Calculated properties

| Formula | Symmetry | Case | Functional | Remark | Result | observed |
|---|---|---|---|---|---|---|
| cubic NaCaSb | F-43m | - | r²SCAN | - | V/N 33 Å^3/atom | - |
| tetragonal AgInGeS4 | I-4 | - | GGA-PBEsol | - | ΔHf -0.4 eV/atom | - |
| orthorhombic ScSbO4 | Cmmm | +1.6% uniaxial strain along [010] | PET-OMat-S+D3(BJ) (machine-learned potential) | - | strain energy Es 2.526 meV per atom; longitudinal stress in uniaxial tension (+) or compression (−) 4.065 GPa | - |
| tetragonal AuSn2In | P4/mmm | - | r²SCAN | - | V/N 24 Å^3/atom | - |
| tetragonal Rh2CuAl4 | P4/mmm | - | r²SCAN | - | 300 K lattice-scattering resistivity in the basal plane 12.71 μΩ-cm; phonon-limited electrical resistivity ρc at 300 K 15.23 μΩ-cm; dimensionless electron–phonon coupling λel-ph 0.550; mean free path of electrons at 300 K 7.182 nm | - |
| Rb2Li2ThO4 | C2/m | +1.5% biaxial strain in the (010) plane | GGA-PBEsol | - | εs 15 | - |
| orthorhombic ordered InP0.75Sb0.25 | Amm2 | +0.75% biaxial strain in the (100) plane | GFN1-xTB (tight binding) | - | wavenumber of the lowest-lying optical phonon at the Brillouin zone centre (negative if imaginary) -30.25 cm⁻¹ | - |
| monoclinic YSc2In3Te4S2 | C2 | - | GGA-PBEsol | - | directional harmonic mean hole mass ⟨1/mh*⟩⁻¹ 0.305 m_e; maximum phonon frequency at Γ (simulation cell) 276.4 cm⁻¹ | - |
| khatyrkite (Al2Cu) | - | - | GGA-PBEsol | - | V/N 14 Å^3/atom | volume = 14.96 Å³/atom (diffraction) |
| orthorhombic Li4Br2IClF4 | Amm2 | - | HSE | - | calculated lowest direct bandgap 2.107 eV | - |
| orthorhombic VNiSi | Imma | - | SevenNet-l3i5 (machine-learned potential) | - | Voigt–Reuss–Hill shear modulus 96.60 GPa; Young's modulus E in the Hill approximation 255.1 GPa; Poisson's ratio νH in the Hill approximation 0.320; polycrystalline longitudinal sound velocity 7.619 km/s; isotropic aggregate VS 3.917 km/s; θD from the mean sound velocity 568.7 K | - |
| monoclinic ordered Ga0.5Al0.5As | P21/m | - | r²SCAN | - | isotropic aggregate VS 3.122 km/s; θD from the mean sound velocity 360.5 K | - |
| hexagonal ordered Sn0.25Si0.75 | P-6m2 | +1% uniaxial strain along [0001] | r²SCAN+rVV10 | - | average DOS within approximately ±0.2 eV of the Fermi level 0.101 states/eV per atom | - |
| hexagonal SrAuP | P63/mmc | - | PET-OMat-S (machine-learned potential) | - | wavenumber of the lowest-lying optical phonon at the Brillouin zone centre (negative if imaginary) 53.47 cm⁻¹ | - |
| Ba2SrLa3N3O3 | Cm | - | HSE | doubtful: it includes the strain energy of another functional's geometry | excess enthalpy over a mechanical mixture of R3m BaLaNO and R3m SrLaNO 3.750 meV per atom | - |
| Ca2PtO4 | Imma | - | MVS | - | CBM effective mass 1.11 m_e | - |
| tetragonal Cd2YSi2 | I4/mmm | - | HSE | - | calculated band gap 0.0 eV | - |
| hexagonal Ba2CuAu | P63/mmc | +1.5% uniaxial strain along [1-100] | vdW-DF3-opt1 | - | V/N 36 Å^3/atom | - |
| TaNb2Cr2Mo | Cmmm | -1.2% biaxial strain in the (010) plane | r²SCAN | - | wavenumber of the lowest-lying optical phonon at the Brillouin zone centre (negative if imaginary) 76.72 cm⁻¹ | - |
| Ag2ZnSiS4 | Pc | +3% biaxial strain in the (010) plane, other dimensions held | GGA-PBEsol | - | εs 10 | - |
| chalcopyrite copper indium disulfide | I-42d | - | DFT-LDA | - | ΔHf -0.6 eV/atom | formation enthalpy = -221.7 kJ/mol, or -0.5744 eV/atom |
| trigonal HgBe7S5Se3 | P3m1 | - | PET-OMat-S+D3(BJ) (machine-learned potential) | - | elastic constant C44 41.88 GPa; Poisson's ratio νH in the Hill approximation 0.252; polycrystalline longitudinal sound velocity 5.947 km/s; isotropic aggregate VS 3.423 km/s; θD from the mean sound velocity 447.3 K | - |
| monoclinic Hf3PtSe6Te2 | P2/m | - | r²SCAN+D3(BJ) | - | ΔHf -1.2 eV/atom | - |
| CN2OS2 | P212121 | - | r²SCAN+D3(BJ) | doubtful | V/N 17 Å^3/atom | - |
| cubic NiGaSn | F-43m | - | MS-B86bl | - | V/N 17 Å^3/atom | - |
| tetragonal FePd2Cu | P4/mmm | +1.5% uniaxial strain along [001] | MACE-MPA-0 (machine-learned potential) | - | V/N 14 Å^3/atom | - |
| monoclinic Al3Sb2As | Cm | - | DFT-LDA | - | calculated lowest direct bandgap 0.461 eV | - |
| hexagonal niobium(II) sulfide | P-6m2 | - | r²SCAN | - | average DOS within approximately ±0.2 eV of the Fermi level 0.599 states/eV per atom; average vF 5.776 10⁵ m/s; Voigt–Reuss–Hill shear modulus 106.5 GPa; Young's modulus E in the Hill approximation 269.0 GPa; elastic constant C11 299.5 GPa; elastic constant C12 115.9 GPa | - |
| rhombohedral ordered Sn0.6Ge0.2Si0.2 | R3m | - | HISS | doubtful: the gap is so narrow that the bands may be inverted | CBM effective mass 0.04 m_e | - |
| orthorhombic Ir2CuAgAl4 | C222 | - | PET-OMat-S (machine-learned potential) | - | ΔHf -0.6 eV/atom | - |
| monoclinic AgBi3O6 | P2/m | - | GGA-PBEsol | doubtful: two programs disagree under PBEsol | CBM effective mass 4.14 m_e | - |
| M'-yttrium orthotantalate | P2/c | - | r²SCAN+SOC | - | V/N 12 Å^3/atom | volume = 12.25 Å³/atom (diffraction) |